Simulation summary

Q: What does optB86b-vdW give for cubic gallium antimonide (remark: without LO-TO splitting)?
A: The highest optical phonon frequency at Γ is 214 cm-1.
In experiments on it, the highest zone-centre phonon is 226 cm⁻¹ (by Raman scattering, on a bulk sample).